Computed values

Crystal  Symmetry  Case  Functional  Remark  Result  expt.
AsS<sub>3</sub>Tl<sub>3</sub>  R3m  shear strain of +2.25% between the [0001] and [11-20] directions  GGA-PBE  -  mean electron mass 0.33 electron masses  -
Ba2SrMn3O7  Pmmm  -  PBE+U  -  lattice constant a 3.996 Å; lattice constant b 4.034 Å; lattice constant c 12.05 Å  -
ErDy4Mn6In18  I-4, tetragonal  -  GGA-PBE  -  volume 24.2 Å³ per atom  -
Mn<sub>2</sub>S<sub>4</sub>Sn  Cmmm  under biaxial strain of +2.4% in the (001) plane  GGA-PBEsol  -  largest spin moment on one atom 4.120 μB; energy relative to the unstrained cell 6.742 meV/atom; mean in-plane stress, positive in tension 2.464 GPa  -
Ru<sub>2</sub>TaTi  P4/mmm  -  GGA-PBEsol  -  lattice constant a 3.073 Å; lattice constant c 6.255 Å; density 12.12 g/cm³; mean distance to the nearest neighbour 2.660 Å; shortest distance from Ti to its first shell of neighbours 2.643 Å; longest distance from Ti to its first shell of neighbours 2.643 Å  -
CuKO  P6<sub>3</sub>/mmc  -  SevenNet-0 (machine-learned potential)  without LO-TO splitting  top optical phonon 202 cm⁻¹  -
Ag3Au  Pm-3m  on the lattice of Ag3In  GGA-PBE  doubtful  mean Fermi velocity 10.01 10⁵ m/s  -
O<sub>6</sub>PbSrTa<sub>2</sub>  P4/mmm  -  r²SCAN  -  energy of formation -2.67 eV per atom  -
C<sub>3</sub>Pb  P-4m2  -  PET-OMAD-S (machine-learned potential)  -  volume 11.7 Å³ per atom  -
BiLaO<sub>6</sub>Ti<sub>2</sub>  R32  +1.6% biaxial (0001) strain at constant perpendicular cell length  DFT-LDA  -  density of states within about 0.2 eV of the Fermi level 0.417 states/eV per atom  -
lithium iron(III) oxide (LiFeO<sub>2</sub>)  C2/m  -  GGA-PBEsol  -  energy of formation -1.60 eV per atom  LiFeO2 (cubic, Fm-3m): formation enthalpy -769 kJ/mol, or -1.993 eV/atom (298 K)
anatase titanium dioxide  -  under biaxial strain of -3% in the (110) plane  GFN1-xTB (tight binding)  without LO-TO splitting  top optical phonon 592 cm⁻¹  unstrained TiO2 (anatase, I41/amd): highest zone-centre phonon 639 cm⁻¹ (powder, Raman)
ordered Ba<sub>0.5</sub>Ca<sub>0.5</sub>NbO<sub>3</sub>  Pmm2  -  MACE-MPA-0 (machine-learned potential)  -  energy of formation -2.86 eV per atom  -
ordered Hf<sub>0.25</sub>Ti<sub>0.75</sub>N  Cmmm  under biaxial strain of +2% in the (001) plane  GGA-PBEsol  -  volume 10.1 Å³ per atom  -
L12 In<sub>3</sub>Sc  -  using the YIn<sub>3</sub> cell parameters  GGA-PBEsol  doubtful  mean Fermi velocity 5.813 10⁵ m/s  -
ordered Sn<sub>0.25</sub>Ge<sub>0.125</sub>Si<sub>0.625</sub>  Cm  -  DFT-LDA  doubtful: it includes the strain energy of another functional's geometry  energy of formation 0.12 eV per atom  -
Co<sub>3</sub>Ga<sub>3</sub>MnPb  R3  under biaxial strain of +1% in the (0001) plane  PET-OMat-S (machine-learned potential)  doubtful: it relaxed to a cell whose proportions differ from the given one's by over 8%  volume 14.9 Å³ per atom  -
AlNaTe<sub>2</sub>  Amm2  -  DFT-LDA  -  energy of formation -0.46 eV per atom  -
ordered HgSnSTe<sub>0.5</sub>Se<sub>0.5</sub>  Pmm2  -  MACE-MPA-0 (machine-learned potential)  -  volume 26.9 Å³ per atom  -
Si<sub>4</sub>TaTi<sub>3</sub>  Pmmm  under biaxial strain of +1.6% in the (001) plane  r²SCAN  -  volume 15.1 Å³ per atom  -
Se<sub>4</sub>SnTi  -  atomically thin sheet  GGA-PBEsol  -  density of states within about 0.2 eV of the Fermi level 0.221 states/eV per atom  -
Cs6CoZnCl10  I-42m  at 1.5 GPa  GGA-PBEsol  -  change in volume -8.326 %  -
AsNPb<sub>3</sub>  Pnma  -  GGA-PBEsol  -  energy of formation 0.36 eV per atom  -
AlAsGaN  P3m1  -2.4% biaxial (0001) strain at constant perpendicular cell length  PET-MAD-S 1.6 (machine-learned potential)  -  energy relative to the unstrained cell 13.16 meV/atom; mean in-plane stress, positive in tension -5.584 GPa  -
rock salt vanadium carbide  Fm-3m  -  DFT-LDA  -  volume 8.5 Å³ per atom  volume 9.14 Å³/atom (diffraction)
ordered Si<sub>0.5</sub>Sn<sub>0.5</sub>  P3m1  -  GGA-PBEsol  -  lattice constant a 4.241 Å; lattice constant c 10.36 Å; density 4.532 g/cm³; mean distance to the nearest neighbour 2.512 Å; shortest distance from Sn to another atom 2.596 Å  -
FeMnO<sub>2</sub>  C2/m  -  revPBE  -  net moment 0.00 μB per atom  -
Ag2Cu3  R-3m  +3.38% shear strain between [1-100] and [0001]  GGA-PBEsol  -  density of states within about 0.2 eV of the Fermi level 0.284 states/eV per atom; energy relative to the unstrained cell 1.773 meV/atom; shear stress 1.134 GPa  -
zirconium tetrabromide (ZrBr<sub>4</sub>)  P2/c  -  DFT-LDA  -  mean electron mass 2.10 electron masses  -
Hf<sub>3</sub>N<sub>6</sub>TiZr<sub>2</sub>  C2/m  +1.2% uniaxial deformation along [001]  PET-OMAD-S (machine-learned potential)  -  energy relative to the unstrained cell 1.553 meV/atom; uniaxial stress, positive in tension 3.761 GPa  -
ordered Ga<sub>0.5</sub>Al<sub>0.5</sub>P<sub>0.5</sub>Sb<sub>0.5</sub>  P3m1  -  GGA-PBEsol  -  lowest optical phonon at the zone centre (negative if imaginary) 50.41 cm⁻¹  -
Bi2O3  R-3c  -  r²SCAN  -  density 9.579 g/cm³; mean distance to the nearest neighbour 2.254 Å; lattice constant a 6.362 Å; lattice constant c 13.83 Å; mean distance from the Bi site to its 3 nearest neighbours 2.254 Å  Bi2O3 (α, P21/c): density 9.2 g/cm³ (directly measured density)